CaIr₂SiGe (I4mm), -1% equibiaxial strain in (100)
functional: HSE06
density of states within about 0.2 eV of the Fermi level: 0.211 states/eV per atom
energy relative to the unstrained cell: 3.062 meV/atom
mean in-plane stress, positive in tension: -2.897 GPa

Ba₂Au (I4/mmm)
functional: r²SCAN
density of states within about 0.2 eV of the Fermi level: 0.835 states/eV per atom
mean Fermi velocity: 4.237 10⁵ m/s

TiCu₂Al (P6₃/mmc)
functional: HSE06
density of states within about 0.2 eV of the Fermi level: 0.278 states/eV per atom

ScPS₂ (C2/c)
functional: HSE06
density of states within about 0.2 eV of the Fermi level: 0.337 states/eV per atom

Zr4SbC2As (P-6m2)
functional: LDA
remark: doubtful: the average over energy may be far from the value at the Fermi level itself, and can even change the other way
density of states within about 0.2 eV of the Fermi level: 0.466 states/eV per atom

alpha-YC₂, +2% equibiaxial strain in (001)
functional: PBEsol
density of states within about 0.2 eV of the Fermi level: 0.256 states/eV per atom
mean Fermi velocity: 9.334 10⁵ m/s
energy relative to the unstrained cell: 8.715 meV/atom
mean in-plane stress, positive in tension: 4.956 GPa

IrWO₅ (I4mm)
functional: r2SCAN+SOC
density of states within about 0.2 eV of the Fermi level: 0.394 states/eV per atom
largest spin moment on one atom: 1.318 μB
largest orbital moment on one atom, in size: 0.124 μB

TaNbP₂ (Pmm2), biaxially strained by +1.5% in the (010) plane, cell otherwise fixed
functional: optPBE-vdW
density of states within about 0.2 eV of the Fermi level: 0.123 states/eV per atom
energy relative to the unstrained cell: 9.005 meV/atom
mean in-plane stress, positive in tension: 5.951 GPa

Y2In (P63/mmc), -1.2% uniaxial strain along [1-100]
functional: mBEEF
density of states within about 0.2 eV of the Fermi level: 1.315 states/eV per atom

Sc4GeSe2P (P2/m)
functional: PBEsol
density of states within about 0.2 eV of the Fermi level: 0.272 states/eV per atom
shear modulus (Hill average): 57.82 GPa
Young's modulus (Hill average): 142.7 GPa
Poisson's ratio (Hill average): 0.234
longitudinal speed of sound in a polycrystal: 5.948 km/s
transverse speed of sound in a polycrystal: 3.506 km/s

VCo₃Al₂ (P4/mmm)
functional: HISS
density of states within about 0.2 eV of the Fermi level: 0.333 states/eV per atom
spin polarisation near the Fermi level: -23.00 %
largest spin moment on one atom: 1.679 μB

Mo₄WRu₃ (I4/mmm)
functional: SCAN
density of states within about 0.2 eV of the Fermi level: 1.286 states/eV per atom

SnGe₃ (P4̄m2), +0.5% equibiaxial strain in (001)
functional: LDA
density of states within about 0.2 eV of the Fermi level: 0.070 states/eV per atom
energy relative to the unstrained cell: 0.433 meV/atom
mean in-plane stress, positive in tension: 0.495 GPa

AuCu (Pm-3m)
functional: HSE06
density of states within about 0.2 eV of the Fermi level: 0.240 states/eV per atom
mean Fermi velocity: 15.03 10⁵ m/s
energy relative to the I41/amd structure: -3.17 meV/atom

Ta₃Ir₂In₃ (P6̄2m)
functional: PBEsol
density of states within about 0.2 eV of the Fermi level: 0.546 states/eV per atom
shear modulus (Hill average): 81.15 GPa
Young's modulus (Hill average): 212.9 GPa
elastic constant C11: 271.0 GPa
elastic constant C12: 150.2 GPa
elastic constant C13: 125.3 GPa

Nb₃W₃Ge₂Si (P6̄2m)
functional: SCAN
density of states within about 0.2 eV of the Fermi level: 0.324 states/eV per atom

PdSnF6 (R-3), +0.75% biaxial strain in the (0001) plane
functional: vdW-DF-cx
density of states within about 0.2 eV of the Fermi level: 0.853 states/eV per atom

SrRhGa (P4/nmm), +1.5% equibiaxial strain in (001)
functional: r2SCAN+SOC
density of states within about 0.2 eV of the Fermi level: 0.221 states/eV per atom
energy relative to the unstrained cell: 3.929 meV/atom
mean in-plane stress, positive in tension: 1.916 GPa

SrCaPt₂Ga (Imm2), -0.5% equibiaxial strain in (010)
functional: r²SCAN
density of states within about 0.2 eV of the Fermi level: 0.361 states/eV per atom
energy relative to the unstrained cell: 0.579 meV/atom
mean in-plane stress, positive in tension: -0.768 GPa

Au₂Pt (Immm)
functional: vdW-DF
density of states within about 0.2 eV of the Fermi level: 0.419 states/eV per atom
mean Fermi velocity: 7.395 10⁵ m/s
Drude plasma energy (mean over directions): 6.114 eV
resistivity times mean free path, ρλ (mean over directions): 11.32 10⁻¹⁶ Ω m²

AgCu₂Al₄ (I4/mmm)
functional: PBEsol
density of states within about 0.2 eV of the Fermi level: 0.309 states/eV per atom

RuB2 (Pmmn), +1% biaxial strain in the (010) plane, other dimensions held
functional: HSE06
density of states within about 0.2 eV of the Fermi level: 0.127 states/eV per atom

Zr₃Te (Pm3̄m), in the unit cell of Ti₃Te
functional: MS0
density of states within about 0.2 eV of the Fermi level: 0.978 states/eV per atom

BaMnGe (P4/nmm), -3% biaxial strain in the (100) plane
functional: r2SCAN+rVV10
density of states within about 0.2 eV of the Fermi level: 0.589 states/eV per atom
spin polarisation near the Fermi level: -3.93 %
largest spin moment on one atom: 4.069 μB
energy relative to the unstrained cell: 9.962 meV/atom
mean in-plane stress, positive in tension: -1.761 GPa
observed: unstrained BaMnGe (P4/nmm): ordered moment = 3.7 μB (for Mn, by neutron diffraction)

Sn₂PbSi (P3m1)
functional: BEEF-vdW
density of states within about 0.2 eV of the Fermi level: 0.203 states/eV per atom

IrNi4Zn5 (P4/mmm)
functional: LAK
density of states within about 0.2 eV of the Fermi level: 0.409 states/eV per atom

CdNbPt₂ (P4/mmm)
functional: BEEF-vdW
density of states within about 0.2 eV of the Fermi level: 0.442 states/eV per atom
mean Fermi velocity: 5.843 10⁵ m/s

Nb₂IrCo₅ (Amm2)
functional: r2SCAN+rVV10
density of states within about 0.2 eV of the Fermi level: 0.774 states/eV per atom

PbSi₃CGe₃ (Pmm2), +2.4% equibiaxial strain in (100)
functional: GFN1-xTB (tight binding)
density of states within about 0.2 eV of the Fermi level: 0.025 states/eV per atom
energy relative to the unstrained cell: 11.39 meV/atom
mean in-plane stress, positive in tension: 3.301 GPa

CuSiAsTe (R3m)
functional: r²SCAN
density of states within about 0.2 eV of the Fermi level: 0.248 states/eV per atom
mean Fermi velocity: 3.952 10⁵ m/s

GaAlBi₂ (R3m)
functional: r²SCAN
density of states within about 0.2 eV of the Fermi level: 0.025 states/eV per atom

Ni₃AuIn₄ (Im3̄m)
functional: PBEsol
density of states within about 0.2 eV of the Fermi level: 0.384 states/eV per atom
shear modulus (Hill average): 34.13 GPa
Young's modulus (Hill average): 94.13 GPa
elastic constant C11: 147.2 GPa
elastic constant C12: 120.7 GPa
elastic constant C44: 62.98 GPa